Calculated properties

chalcopyrite copper indium selenide by PBE+D4 (remark: without LO-TO splitting) => ω_max(Γ) 220 cm^-1; vs lab value: highest zone-centre phonon = 212 cm⁻¹ (unpolarised far-infrared reflectivity)